{"compound": "monoclinic Bi₃O₄Cl", "space_group": "C2/c", "method": "BLYP", "unit-cell parameter a [Å]": 20.481, "b-axis length [Å]": 5.913, "lattice constant c [Å]": 5.951, "beta [deg]": 108.13}
{"compound": "triclinic silver dimolybdate", "method": "revPBE", "remark": "it relaxed far from the starting structure", "unit-cell parameter a [Å]": 7.126, "b-axis length [Å]": 11.329, "lattice constant c [Å]": 9.250, "unit cell angle ∠(b, c) [deg]": 104.36, "beta [deg]": 94.36, "γ [deg]": 117.01, "expt.": "a = 6.091, b = 7.459, c = 7.667 Å (single crystal, 150 K, single-crystal XRD, on the paper's own axes)"}
{"compound": "monoclinic hydrogen trititanate (Ti₃O₅(OH)₂)", "space_group": "C2/m", "method": "BLYP", "unit-cell parameter a [Å]": 16.703, "b-axis length [Å]": 3.778, "lattice constant c [Å]": 9.674, "beta [deg]": 99.96}
{"compound": "galena (lead sulfide)", "method": "DFT-r2SCAN", "unit-cell parameter a [Å]": 5.975, "expt.": "a = 5.93 Å (single crystal, 300 K)"}